alpha-Si3N4 ((0001) plane strained biaxially by +2.4%) was studied in WC, where its calculated band gap equals 4.1 eV. In the lab, unstrained Si3N4 (P31c) shows an optical gap of 5.6 eV (powder, diffuse reflectance edge).
rhombohedral PbHgTe2 (space group R3m) was studied in PBE+D3(BJ), where its volume equals 38 Å³/atom.
Within DFT-PBE, PbHfO2S (space group P4/mmm) (at 3 GPa) is found to have a calculated smallest direct gap of 1.521 eV.
cubic MoW3 (space group Fm-3m) ((001) plane strained biaxially by -1%) was studied in DFT-PBEsol (remark: doubtful: the k-mesh, or the interpolation on it, may be too coarse), where its density of states within about 0.2 eV of the Fermi level equals 0.509 states/eV per atom and its mean Fermi velocity equals 5.423 10⁵ m/s.
tetragonal LaYAl2O6 (space group I-42m) ((001) plane strained biaxially by +3%) was studied in HSE06@PBE, where its calculated band gap equals 5.6 eV.
Within DFT-PBEsol, rhombohedral Nb3WMo3 (space group R3m) is found to have a formation energy of 0.3 eV/atom.
Within PET-MAD-S 1.6 (machine-learned potential), orthorhombic Co4Pt2TiNiAl8 (space group Imm2) ((001) plane strained biaxially by +2%) is found to have an energy relative to the unstrained cell of 8.268 meV/atom and a mean in-plane stress, positive in tension of 4.876 GPa.
Within AM05, V4Zn5 (space group I4/mmm) (-0.8% biaxial strain in the (001) plane) is found to have a density of states within about 0.2 eV of the Fermi level of 0.707 states/eV per atom.
trigonal TaVCN (space group P31m) (+0.75% uniaxial deformation along [11-20]) was studied in PET-OMat-S (machine-learned potential), where its energy relative to the unstrained cell equals 0.881 meV/atom and its uniaxial stress, positive in tension equals 3.734 GPa.
Within WC, hexagonal diamond Si is found to have a calculated smallest direct gap of 0.973 eV. Measurements on Si (crystalline silicon, Fd-3m) find a smallest direct gap of 3.35 eV (E0' transition).
Within DFT-PBE, CuGaOTe (space group P3m1) is found to have a density of states within about 0.2 eV of the Fermi level of 0.488 states/eV per atom and a mean Fermi velocity of 4.371 10⁵ m/s.
Within PET-OMAD-S+D3(BJ) (machine-learned potential), monoclinic AuAlCl2Br2 (space group Cm) is found to have a formation energy of -0.9 eV/atom.
Within DFT-PBEsol, monoclinic W2Mo3 (space group C2/m) (+0.75% uniaxial deformation along [100]) is found to have a volume of 16 Å³/atom.
Within MACE-MPA-0+D3(BJ) (machine-learned potential), orthorhombic HfZrO4 (space group Pmma) is found to have a volume of 21 Å³/atom.
Within DFT-PBE, rhombohedral ScCrO3 (space group R3c) (spin-restricted) is found to have a volume of 10 Å³/atom.
GaB3N2P2 (space group P3m1) was studied in DFT-PBEsol, where its lattice constant a equals 3.046 Å, its lattice constant c equals 10.11 Å, its density equals 3.929 g/cm³ and its mean distance to the nearest neighbour equals 1.799 Å.
Within PBE+U, monoclinic As2V2O7 (space group P2_1/c) is found to have a volume of 13 Å³/atom.
Within DFT (LDA), a sheet of Sc2Ge2Se5 is found to have an electron effective mass of 0.17 m_e.
Sn2CGe (space group Pm) was studied in PET-OMat-S (machine-learned potential) (remark: without LO-TO splitting), where its highest zone-center phonon equals 776 cm-1.
Within DFT-PBEsol, tetragonal La4Ni3O10 (space group I4/mmm) is found to have a density of states within about 0.4 eV of the Fermi level of 0.233 states/eV per atom and a spin polarisation near the Fermi level of -10.69 %.
Within DFT-PBE, a 2D sheet of PbS (in the unit cell of SnS) is found to have a calculated smallest direct gap of 1.512 eV.
Within DFT-HSE06, a 2D sheet of HfVSe2Te2 (uniaxial strain ε_xx = +2%, x ∥ shortest lattice vector) is found to have a calculated band gap of 0.0 eV.
hexagonal GdCl3 (space group P6_3/m) (-1% uniaxial deformation along [0001]) was studied in DFT-r2SCAN, where its magnetic moment equals 1.8 μB/atom. In the lab, unstrained GdCl3 (P63/m) shows a saturation moment per atom of 1.75 μB.
Within RPBE, trigonal Sn2GeSi (space group P3m1) is found to have a volume of 30 Å³/atom.